Simulation summary

| Crystal | Symmetry | Case | Method | Remark | Result | measured |
|---|---|---|---|---|---|---|
| cubic CsK | Pm-3m, cubic | (001) plane strained biaxially by -3% | PET-OMat-S (machine-learned potential) | - | energy relative to the unstrained cell -0.969 meV/atom; mean in-plane stress, positive in tension 0.008 GPa | - |
| cubic perovskite SrNbO3 | Pm-3m, cubic | -1.5% [110] uniaxial strain, lateral dimensions fixed | PET-OMAD-S (machine-learned potential) | without LO-TO splitting | highest zone-center phonon 646 cm-1 | - |
| tetragonal BaPd2P2 | P4/mmm, tetragonal | under 1 GPa | DFT-PBEsol | - | volume 19.8 Å³/atom | - |
| W4GaS8 | F-43m | - | DFT-PBE | - | formation energy -0.67 eV/atom | - |
| In3GaAl2Sb6 | P-4m2 | -1% biaxial strain in the (001) plane | MACE-MPA-0 (machine-learned potential) | - | lowest optical phonon at the zone centre (negative if imaginary) 34.06 cm⁻¹ | - |
| tetragonal CuInO2 | P4mm, tetragonal | under 16 GPa | DFT-PBE | - | volume 11.0 Å³/atom | CuInO2 (R-3m) at ambient pressure: volume 13.60 Å³/atom (diffraction) |
| ZrPtS2Se2 | C2/m | -1% biaxial strain in the (100) plane | DFT (LDA) | - | calculated band gap 0.00 eV | - |
| trigonal CdHgSSe | P3m1, trigonal | - | PBE+D3 | - | bulk modulus 63 GPa | - |
| W2SeTe3 | - | two-dimensional structure | DFT-r2SCAN | doubtful | electron affinity 3.57 eV | - |
| rock-salt ScSe | Fm-3m | +1.6% uniaxial strain along [111] | WC | - | volume 20.1 Å³/atom | unstrained ScSe (Fm-3m): volume 20.09 Å³/atom (diffraction) |
| AgIn4AuSn4 | C2 | on the lattice of CuIn4AuSn4 | LAK | - | density of states within about 0.2 eV of the Fermi level 0.365 states/eV per atom | - |
| Pb2TiSnO6 | P4/mmm | - | PBE0 | - | calculated band gap 3.80 eV | - |